Calculated properties

Al2ScLa3O9 in P4/mmm by PBEsol (remark: doubtful: it includes the strain energy of another functional's geometry) => heat of formation -3.50 eV atom⁻¹
MgHg2ZnTe4 in Pmm2 by HSE06@PBE => computed smallest valence-to-conduction band gap at the same k-point 1.061 eV
ordered In0.5Ga0.5N in P3m1, ε_biax = +2% in the (10-10) plane, all other strains zero by PET-OMat-S (machine-learned potential) => strain energy 11.09 meV/atom, direction-averaged in-plane stress σip (positive for tension) 6.106 GPa
BN, isolated sheet by HSE06 => computed smallest valence-to-conduction band gap at the same k-point 6.122 eV
Mo2WHfN4 in C2/m by SevenNet-l3i5 (machine-learned potential) => heat of formation -0.63 eV atom⁻¹
Ru in Fm-3m by r2SCAN => bulk modulus B 333 GPa [experimental value: Ru (hcp, P63/mmc): bulk modulus 320.8 GPa]
Ti2PbEuO6 in I-42m, constrained to the BaEuTi2O6 lattice by HSE06 => maximum spin magnetic moment on a single atom 6.710 μ_B
K2GeF6 in P-3m1, +1% uniaxial strain along [0001] by PBEsol (remark: without LO-TO splitting) => highest Γ-point phonon frequency 581 cm-1 [experimental value: unstrained K2GeF6 (P-3m1): highest zone-centre phonon 630 cm⁻¹ (powder, Raman)]
GeAsSe, isolated sheet by r2SCAN => lowest optical phonon frequency at Γ (imaginary shown as negative) 34.78 cm-1
InZr2C MAX phase, (0001) in-plane biaxial strain of +1.5% by vdW-DF-cx => average DOS within approximately ±0.2 eV of the Fermi level 0.297 states/eV per atom
ordered Hf1.5Ti1.5Al3C5 in P-3m1 by PBEsol => average DOS within approximately ±0.4 eV of the Fermi level 0.119 states/eV per atom
ordered GeS0.5Te0.5 in Cm, (001) in-plane biaxial strain of +1% by PBE => me* 0.20 mₑ
Fe2Co3Cu3 in P4mm by PBE => unit-cell parameter a 3.625 Å, c lattice constant 7.039 Å, ρ 8.604 g/cc, average nearest-neighbor distance 2.479 Å, smallest first-neighbour distance of copper 2.519 Å, distance from copper to the furthest atom in its first coordination sphere 2.632 Å
ordered Cd0.5Zn0.5Ga2O4 in F-43m, (110) in-plane biaxial strain of -1.2% by PBEsol => computed smallest valence-to-conduction band gap at the same k-point 2.022 eV
InGaAl2O6 in R3, -1% uniaxial strain along [0001] by r2SCAN => unit-cell parameter a 5.031 Å, c lattice constant 13.28 Å, ρ 5.725 g/cc, average nearest-neighbor distance 1.915 Å, smallest first-neighbour distance of oxygen 1.882 Å, distance from oxygen to the furthest atom in its first coordination sphere 2.264 Å
alpha-PbO2-type GeO2 in Pbcn by PBEsol => ρ 6.271 g/cc, average nearest-neighbor distance 1.875 Å, unit-cell parameter a 4.326 Å, lattice parameter b 5.346 Å, c lattice constant 4.792 Å, average Ge-site bond length (6 nearest neighbors) 1.902 Å [experimental value: GeO2 (rutile, P42/mnm): density 6.2777 g/cm³ (298 K, X-ray density)]
PbCsBr3 in Amm2 by HSE06@PBE => computed energy band gap 2.24 eV
cubic Na2S, (001) in-plane biaxial strain of -0.5% by PBE0@PBE => computed energy band gap 4.11 eV
IrGd2Ge3 in P6_3/mmc by PBE+U => maximum spin magnetic moment on a single atom 6.920 μ_B
Pb2CGe in P-4m2 by PBEsol => heat of formation 1.03 eV atom⁻¹
TaAlO4 in P-4m2 by PBE => atomic volume 10.1 Å³ per atom [experimental value: TaAlO4 (C2/m): volume 11.73 Å³/atom (diffraction)]
ordered GeS0.25Se0.75 in Pm, ε_biax = +1% in the (001) plane, all other strains zero by rev-vdW-DF2 (remark: doubtful) => hole conductivity effective mass (directional harmonic mean) 0.530 mₑ
ReMo3S8 in Pmm2, (010) in-plane biaxial strain of -3% by LDA => computed energy band gap 0.00 eV
TaLa2KO6 in P2_1/c by MACE-MPA-0 (machine-learned potential) (remark: doubtful) => bulk modulus B 101 GPa
ordered Hf0.4Ti0.6O2 in R-3m by PBE => computed smallest valence-to-conduction band gap at the same k-point 1.586 eV
cubic Laves phase Al2Ca by PET-OMat-S (machine-learned potential) => atomic volume 21.5 Å³ per atom [experimental value: volume 21.49 Å³/atom (diffraction)]
CsLiI2 in P-3m1 by LDA => computed smallest valence-to-conduction band gap at the same k-point 3.188 eV
TaAsO in P2_1/c by PBEsol => atomic volume 15.2 Å³ per atom
TiS2 in P-3m1, constrained to the SnS2 lattice by HSE06 (remark: doubtful: the step to a band edge, which was taken from another method's bands, may not hold here) => computed energy band gap 1.02 eV [experimental value: unstrained TiS2 (C6, P-3m1): optical gap 0.7 eV (298 K, Ti1+xS2, x near 0)]
SnC in P63mc by LDA => hole conductivity effective mass (directional harmonic mean) 0.253 mₑ
ordered BaHf0.25Zr0.75O3 in Im-3m by GLLB-SC (remark: doubtful) => hole conductivity effective mass (directional harmonic mean) 2.081 mₑ
Nb3SnPb2O9 in P4/mmm, +1.5% [001]/[100] shear strain by WC => average DOS within approximately ±0.4 eV of the Fermi level 0.344 states/eV per atom